Simulation summary

Q: What does GGA-PBEsol give for TiMoCSi (space group R3m)?
A: The density of states N(E) averaged over approximately E<sub>F</sub> ± 0.2 eV is 0.786 states/eV per atom and the mean Fermi velocity ⟨v<sub>F</sub>⟩ is 3.570 10⁵ m/s.

Experiment gives C (diamond, Fd-3m) at ambient pressure a bulk modulus of 442 GPa.
Q: What does GGA-PBE give for cubic diamond (C) (at 8 gigapascals)?
A: The compression modulus is 464 GPa.

Task: estimate the GGA-PBEsol result for AuGaSeTe (space group R3m).
Answer: cell volume per atom 27.1 Å³ per atom

Q: What does MACE-MPA-0 (machine-learned potential) give for Li<sub>2</sub>SrNb<sub>2</sub>Se<sub>7</sub> (space group I4/mmm)?
A: The cell volume per atom is 23.1 Å³ per atom.

Task: estimate the GGA-PBEsol result for Y<sub>7</sub>GaN<sub>8</sub> (space group P-6m2).
Answer: cell volume per atom 16.2 Å³ per atom

Task: estimate the PET-OMat-S (machine-learned potential) result for TaV3O8 (space group Cmmm) (+0.8% biaxial strain in the (100) plane).
Answer: E<sub>strain</sub> 2.319 meV atom⁻¹ and average in-plane stress (tensile positive) 4.228 GPa

Q: What does optB88-vdW give for NbSSe (space group R3m)?
A: The density of states N(E) averaged over approximately E<sub>F</sub> ± 0.2 eV is 0.967 states/eV per atom, the mean Fermi velocity ⟨v<sub>F</sub>⟩ is 2.073 10⁵ m/s, the Voigt–Reuss–Hill shear modulus is 25.03 GPa, the VRH Young's modulus is 63.98 GPa, the elastic stiffness coefficient c<sub>11</sub> is 154.5 GPa and the elastic stiffness coefficient c<sub>12</sub> is 53.19 GPa.

Measurements on TaS2 (P63/mmc) find a plasma energy of 2.98 eV (single crystal, in the basal plane, in-plane reflectivity) and a plasma energy of 2.98 eV (roughly, in the basal plane, from the integrated optical conductivity, on a single crystal).
Task: estimate the LDA result for TaS<sub>2</sub> (space group R-3m).
Answer: density of states N(E) averaged over approximately E<sub>F</sub> ± 0.2 eV 0.464 states/eV per atom, mean Fermi velocity ⟨v<sub>F</sub>⟩ 5.545 10⁵ m/s, direction-averaged Drude plasma frequency 4.716 eV, Drude plasma frequency for light polarized in the basal plane 5.639 eV, c-axis unscreened plasma energy 1.768 eV and orientation-averaged ρλ product 13.40 10⁻¹⁶ Ω m²

Q: What does PBE+D3(BJ) give for PbGeP<sub>2</sub> (space group P3m1) (ε<sub>biax</sub> = -3.6% in the (0001) plane, all other strains zero)?
A: The E<sub>strain</sub> is 24.95 meV atom⁻¹ and the average in-plane stress (tensile positive) is -4.322 GPa.

Q: What does GGA-PBE give for Ti<sub>2</sub>Mo<sub>3</sub>Ni (space group Cm) (at 3 gigapascals)?
A: The d<sub>max</sub> from Mo to its first coordination shell is 3.031 Å and the relative volume change is -1.570 %.

Q: What does r²SCAN give for Sr2TiNbO6 (space group P4/mmm) (+1.6% biaxial strain in the (100) plane)?
A: The lattice constant c is 4.053 Å, the mass density is 5.320 g/cm3, the average nearest-neighbor distance is 2.154 Å, the minimum first-shell distance around Ti is 1.986 Å, the d<sub>max</sub> from Ti to its first coordination shell is 2.027 Å and the strain perpendicular to the (100) plane is -1.133 %.

Q: What does PBE+D3(BJ) give for AuSbS2 (space group C2/m) (at 1 GPa)?
A: The cell volume per atom is 20.1 Å³ per atom.

Q: What does RPBE give for SnGeTe<sub>2</sub> (space group C2/m) (R-3m ordered phase) (remark: doubtful: it includes the strain energy of another functional's geometry)?
A: The energy relative to the C2 ordering is -1.659 meV atom⁻¹.

Q: What does GGA-PBEsol give for Hf3Zr (space group Pmm2) (remark: without LO-TO splitting)?
A: The highest phonon wavenumber at q = 0 (without LO–TO splitting) is 166 cm⁻¹.

Q: What does GGA-PBE give for KNaCo<sub>4</sub>Se<sub>4</sub> (space group C2/m) (ε<sub>biax</sub> = +1.5% in the (001) plane, all other strains zero)?
A: The net magnetization is 0.44 μB/atom.

Task: estimate the GFN1-xTB (tight binding) result for Ga<sub>4</sub>P<sub>3</sub>Sb (space group Amm2) (+1% uniaxial deformation along [100]).
Answer: E<sub>strain</sub> 0.665 meV atom⁻¹ and uniaxial stress (tension positive) 0.884 GPa